Simulation summary

| compound | symmetry | lab value | method | calculated band gap E_g [eV] |
|---|---|---|---|---|
| CdCa₂As₂ | Pnma, #62 | CdCa2As2 (Cmc21): band gap 1.0 eV (UV/vis absorption) | DFT-HSE06 | 1.44 |